CoP₂PtW₂ in Pmn2₁, -1.5% biaxial strain in the (001) plane, other dimensions held; DFT (PBE); mean distance to the closest neighbouring atom 2.249 Å; shortest Co–neighbor distance in the first coordination shell 2.163 Å; longest Co–neighbour distance in the first coordination sphere 2.177 Å
NbRu2Ag in Fm-3m; SevenNet-l3i5 (machine-learned potential); B0 215 GPa
BFeNb in P6̄2m; DFT-LDA; atomic volume 10.5 Å3/atom; vs lab value: volume 11.22 Å³/atom (diffraction)
GaAlAs2 in Cm; GFN1-xTB (tight binding); atomic volume 22.8 Å3/atom
HfN₃TaTi in P3m1; PBE+SOC; density of electronic states g(E) within roughly 0.2 eV on either side of the Fermi level 0.395 states/eV per atom
MgZn4O5 in I-4, +2% biaxial strain in the (001) plane, other dimensions held; DFT (PBEsol); directional harmonic mean hole mass ⟨1/mh*⟩⁻¹ 0.524 m_0; strain-induced change in total energy 7.820 meV per atom; average in-plane stress (σxx + σyy)/2 (tensile > 0) 5.384 GPa
Ni₃B (trinickel boride) in Pnma, at 3 GPa; DFT-LDA; density of electronic states g(E) within roughly 0.4 eV on either side of the Fermi level 0.814 states/eV per atom
L21 AgAuZn₂; DFT (PBE); density of electronic states g(E) within roughly 0.2 eV on either side of the Fermi level 0.235 states/eV per atom; avg. Fermi velocity vF 14.33 10⁵ m/s